Calculated properties

PBE run on ScNi5 [P6/mmm, #191], +2.4% (10-10) biaxial strain finished: net magnetic moment μ = 0.25 Bohr magnetons per atom
PBEsol run on NiAs-type NiTe [P6_3/mmc, #194], -0.5% (0001) biaxial strain finished: strain along the (0001) plane normal = 0.476 %
r2SCAN run on Pb2TiSnO6 [Pmm2] finished: average volume per atom = 13.1 Å³/atom
LDA run on SrSnS2 [P2_1/c, #14], at the lattice parameters of BaSnS2 finished: harmonic mean of the directional hole effective masses = 0.271 m_0
PBEsol run on Nb2ReS6, free-standing 2D crystal finished: average distance from each atom to its closest neighbor = 2.407 Å, thickness between the outermost atoms = 3.139 Å, lattice constant a = 3.236 Å, b = 16.75 Å, average of the 6 shortest interatomic distances from the Nb site = 2.445 Å
PBE+D3 run on CuPt-ordered In2AsSb finished: lowest ω_opt(Γ) (< 0 if imaginary) = 34.92 1/cm
r2SCAN run on SnSi4C5 [P3m1] finished: heat of formation = -0.02 eV per atom
LDA run on HfZrO4 [Pmmn], +1% uniaxial strain along [100] finished: total energy per atom referenced to zero strain = 0.803 meV/atom, uniaxial normal stress (compression negative) = 2.602 GPa
PW91 run on NaBiTi2O6 [P4mm, #99], +0.5% (001) biaxial strain (remark: doubtful) finished: harmonic mean of the directional hole effective masses = 1.578 m_0
PET-MAD-S 1.6 (machine-learned potential) run on AlGa3P4 [P-43m, #215], -2.4% (001) biaxial strain finished: total energy per atom referenced to zero strain = 9.847 meV/atom, average in-plane stress (tensile positive) = -3.320 GPa
PBEsol run on cubic perovskite PbMoO3, pressurized to 2 GPa finished: density of states N(E) averaged over approximately E_F ± 0.2 eV = 0.397 states/eV per atom
r²SCAN+D3(BJ) run on WMoP2I2 [Pmc2_1, #26] finished: longest W bond length in the first coordination shell = 3.009 Å
LDA run on MgSnS2, sheet (remark: doubtful) finished: ionization potential (IP) = 6.15 eV
PBE run on CsCeO2 [P4/mmm], +1% uniaxial strain along [001] finished: avg. Fermi velocity v_F = 0.948 10⁵ m/s, maximum local spin moment = 0.455 Bohr magnetons, total energy per atom referenced to zero strain = 0.081 meV/atom, uniaxial normal stress (compression negative) = 0.280 GPa
AM05+SOC run on PbSnPBi [R3m, #160], at the lattice parameters of PbSnPSb finished: density of states N(E) averaged over approximately E_F ± 0.2 eV = 0.439 states/eV per atom, avg. Fermi velocity v_F = 5.892 10⁵ m/s
PBEsol run on ThO2 [Fm-3m], +1% biaxial strain in the (001) plane finished: average volume per atom = 14.5 Å³/atom; vs experimental value: unstrained ThO2 (Fm-3m): volume 14.63 Å³/atom (diffraction)
PBEsol run on SnSiO4 [Cmmm, #65], -1.2% (010) biaxial strain finished: lowest ω_opt(Γ) (< 0 if imaginary) = 108.1 1/cm
PET-OMat-S (machine-learned potential) run on MnPtTe2 [Imm2, #44] finished: Hill-averaged shear modulus G_H = 16.78 GPa, VRH Young's modulus = 46.60 GPa
rev-vdW-DF2 run on PdCuSnBi [P3m1] finished: density of states N(E) averaged over approximately E_F ± 0.2 eV = 0.409 states/eV per atom, avg. Fermi velocity v_F = 9.160 10⁵ m/s
PBE run on W2Se3Te, free-standing 2D crystal finished: heat of formation = -0.42 eV per atom
PBE+D3 run on B1 AlN finished: total energy with respect to the P63/mmc structure = 27.10 meV/atom
PBE run on CsGeI2Br [Pmmm, #47], -0.8% (001) biaxial strain finished: theoretical smallest direct gap = 1.706 eV
PBEsol run on Ti2GeO6 [C222, #21], +2.4% [100] uniaxial strain finished: average volume per atom = 18.9 Å³/atom
rev-vdW-DF2 run on SnTiTe4 [P-3m1, #164], pressurized to 6 GPa finished: relative change in volume ΔV/V_0 = -11.94 %
LAK run on In5P4As [R3m, #160], applied [0001]–[1-100] shear of +6.75% finished: electron effective mass = 0.08 m_0
PBEsol run on BaPbZr2O6 [Pmm2, #25] finished: theoretical energy gap = 3.36 eV
PET-OMat-S (machine-learned potential) run on Sc2CuSiN4 [P-6m2, #187] (remark: without LO-TO splitting) finished: highest phonon wavenumber at q = 0 (without LO–TO splitting) = 630 1/cm
PBEsol run on HfP [Fm-3m] finished: average volume per atom = 17.5 Å³/atom
PBEsol run on Sb [Pm-3m, #221], initial structure: P21/m finished: theoretical energy gap = 0.00 eV; vs experimental value: Sb (amorphous): band gap 0.1 eV
GFN1-xTB (tight binding) run on Al2GaPAs2 [Immm], at 2 GPa finished: average volume per atom = 17.0 Å³/atom
HSE06 run on La2AlNiO6 [P4/mmm, #123] finished: theoretical energy gap = 0.00 eV
PBE run on SnO2 [P3_221, #154] finished: heat of formation = -1.33 eV per atom; vs experimental value: SnO2 (rutile, P42/mnm): formation enthalpy -138.8 kcal/mol